Crystal, Symmetry, System, Theory, Volume [Å³/atom], observed
InSbSeTe2, "Imm2, #44", (001)-plane biaxial strain: -1.2%, DFT-PBEsol, 28.1, -
geikielite (magnesium titanate), -, -, SevenNet-0 (machine-learned potential), 10.5, volume = 10.25 Å³/atom (diffraction)